We ran PET-OMAD-S (machine-learned potential) on MgAl2S4 (space group Fd-3m) and found that its heat of formation is -1.23 eV per atom.

When pyrite-type PtSb₂ is calculated with PET-OMat-S (machine-learned potential), the heat of formation is -0.45 eV per atom. Experiment gives PtSb2 (Pa-3) a formation enthalpy of -161 kJ/mol (at 298 K, by direct synthesis calorimetry).

We ran PET-MAD-S 1.6 (machine-learned potential) on rhombohedral AsAu₆PS₆ (space group #146) and found that its heat of formation is -0.10 eV per atom.

We ran SevenNet-0 (machine-learned potential) on monoclinic GaAlO3 (space group C2/m) and found that its heat of formation is -2.45 eV per atom.

When a sheet of 1T-SnSe2 (space group P-3m1) (1 layer) is calculated with PET-OMAD-S (machine-learned potential) (remark: doubtful: it includes the strain energy of another functional's geometry), the heat of formation is -0.33 eV per atom.

We ran MACE-MPA-0 (machine-learned potential) on trigonal MoNb₃W₂ (space group #156) and found that its heat of formation is -0.06 eV per atom.

When hexagonal Cl₆LaY (space group #174) is calculated with PET-OMAD-S+D3(BJ) (machine-learned potential), the heat of formation is -2.27 eV per atom.

When trigonal AlN₂Sc (space group #156) is calculated with DFT (LDA) (remark: doubtful: it includes the strain energy of another functional's geometry), the heat of formation is -1.82 eV per atom.

We ran PET-MAD-S 1.6+D3(BJ) (machine-learned potential) on monoclinic Ge₂N₄Sn (space group #11) and found that its heat of formation is -0.07 eV per atom.

When monoclinic Bi₄GeS₈Sn (space group #12) is calculated with rVV10, the heat of formation is -0.49 eV per atom.

We ran PBEsol+D3(BJ) on In8Te2Se5S (space group Pm) (remark: doubtful: it includes the strain energy of another functional's geometry) and found that its heat of formation is -0.41 eV per atom.

When Ba2ZrTiO6 (space group Pmm2) is calculated with DFT-PBE, the heat of formation is -3.19 eV per atom.